crystal  space group  case  method  computed minimum direct band gap [eV]  experiment
AlB7N8  Cmm2  -2% uniaxial strain along [001]  r2SCAN+rVV10  4.699  -
ordered Ga$_{0.4}$Al$_{0.6}$P$_{0.4}$As$_{0.6}$  Cm  biaxially strained by +3.6% in the (001) plane  LDA  0.894  -
CsBiO$_{2}$  C2/c  lattice fixed to that of RbBiO$_{2}$  GGA-PBE  2.239  -
HfSnO$_{4}$  I4$_{1}$/amd  -  HSE03  3.925  -
ordered PbZr$_{0.5}$Ti$_{0.5}$O$_{3}$  Pmm2  -3% uniaxial deformation along [010]  PBEsol0  4.307  -
SnSe  -  two-dimensional crystal, in-plane ε$_{xx}$ = ε$_{yy}$ = +2%  HSE06@PBE  1.301  -
ordered ZnS$_{0.625}$Se$_{0.375}$  P3m1  -  GGA-PBEsol  1.378  -
K$_{2}$Na$_{2}$OI$_{2}$  I4/mmm  -  HSE  2.681  -
GeSi3  Fmm2  -1.5% uniaxial strain along [001], other dimensions held  HSE  0.713  -
ordered PbHf$_{0.5}$Zr$_{0.5}$O$_{3}$  P4/mmm  lattice fixed to that of Pb$_{2}$TiZrO$_{6}$  GGA-PBE  2.399  -
Bi$_{2}$S$_{3}$  R$\bar{3}$m  -  PBE+D3  0.594  Bi2S3 (Pnma): smallest direct gap = 1.7 eV (electrodeposited film)
low quartz (SiO$_{2}$)  -  -  GW (G₀W₀@PBE)  9.065  SiO2 (P42/mnm): optical gap = 8.75 eV (single crystal, 290 K, optical absorption threshold)